Within HSE06, Ca2N2S (C2/c, no. 15) (+1.6% uniaxial strain along [010]) is found to have a mean atomic volume of 18 Å³ per atom. Al2PBi (I-42d, no. 122) was studied in PBEsol, where its mean atomic volume equals 25 Å³ per atom. Within HISS, Cr2CoAl3 (P4/mmm) (remark: not the ground state; doubtful: it relaxed to a cell whose proportions differ from the given one's by over 8%) is found to have a mean atomic volume of 14 Å³ per atom. ordered Ru2Ge0.5Si0.5 (P4/mmm, no. 123) was studied in r2SCAN+rVV10, where its mean atomic volume equals 15 Å³ per atom. Within r²SCAN, SrAl2HfO6 (strontium aluminum hafnium oxide) (R3, no. 146) is found to have a mean atomic volume of 11 Å³ per atom. Within HSE06, A15 Ta3Sn (-1.2% biaxial strain in the (001) plane) is found to have a mean atomic volume of 18 Å³ per atom. As measured, unstrained Ta3Sn (Pm-3n) has a volume of 18.36 Å³/atom (diffraction). TiV2CN2 (Cm, no. 8) was studied in PBEsol, where its mean atomic volume equals 9 Å³ per atom. Within rigid-ion Morse (force field), Mg3ZnO4 (Imm2) (at 8 GPa) is found to have a mean atomic volume of 11 Å³ per atom. In2NP (R3m, no. 160) was studied in r²SCAN, where its mean atomic volume equals 20 Å³ per atom. Within r²SCAN, ordered Sn0.625Si0.375 (P-43m, no. 215) is found to have a mean atomic volume of 29 Å³ per atom. PbHg5S2Te4 (P3m1, no. 156) was studied in MACE-MPA-0 (machine-learned potential), where its mean atomic volume equals 35 Å³ per atom. CuHg2GaSe4 (copper mercury gallium selenide) (I-4, no. 82) was studied in r²SCAN, where its mean atomic volume equals 25 Å³ per atom.